Simulation summary

- LaFeSe3 in Pnma, no. 62, antiferromagnetic order between adjacent (010) planes: HSE magnetic moment 0.0 μB/atom
- anti-CdCl2-type Cs2O: HSE06@PBE calculated direct band gap 2.883 eV [expt.: smallest direct gap 2.2 eV (powder, 4.2 K, optical absorption)]
- Ti3MoAl2 in P-3m1: GGA-PBEsol E_f -0.4 eV/atom
- LaAu4In3 in P4/mmm, no. 123: r2SCAN+rVV10 (remark: doubtful: it includes the strain energy of another functional's geometry) E_f -0.4 eV/atom
- Pt6Pd5Si in Cmmm, no. 65: GGA-PBEsol volume 15 A^3/atom
- Cu2CdSnTe4 in I-42m, +3% uniaxial strain along [100], other dimensions held: r2SCAN0 calculated energy gap 1.3 eV
- 1T''-VTe2, biaxially strained by +1% in the (010) plane: BEEF-vdW density of states N(E) averaged over approximately EF ± 0.2 eV 0.630 states/eV per atom, elastic strain energy 0.997 meV per atom, mean in-plane stress (negative in compression) 0.657 GPa
- In4GaP3As2 in Cm, no. 8: PET-MAD-S 1.6 (machine-learned potential) bulk modulus B0 62 GPa
- CsNa2Sb in Fm-3m, no. 225: HSEsol me* 0.28 mₑ
- MoMnAs in P4/nmm, no. 129: GGA-PBEsol (remark: not the ground state; without LO-TO splitting) top zone-centre optical mode 267 cm-1
- CrI3 in Pm-3m, no. 221: HSE calculated energy gap 0.0 eV [expt.: CrI3 (phase not stated): band gap 1.2 eV (bulk, approximate)]
- Cs2SnPbSe6 in P1, no. 1, biaxially strained by -2% in the (001) plane: GGA-PBEsol (remark: doubtful) hole effective mass (harmonic mean over directions) 1.614 mₑ